Computed values

According to GFN1-xTB (tight binding), C (#69) (uniaxially strained by +2% along [100], zero transverse strain) (remark: without LO-TO splitting) has a highest zone-center phonon frequency of 1450 cm⁻¹. As measured, C (Fmmm) has a highest zone-centre phonon of 1584 cm⁻¹ (nanostructure, Raman). According to DFT (PBEsol), NbCuBr2F (P2/m) has a formation energy of -0.75 eV per atom. At the DFT (PBEsol) level, Fe<sub>2</sub>CoPt<sub>3</sub>Ni<sub>2</sub> (#47) shows a net magnetic moment of 1.29 μB per atom. According to r2SCAN+rVV10, TiReS3Se (P3m1) (remark: doubtful: it includes the strain energy of another functional's geometry) has a formation energy of -0.84 eV per atom.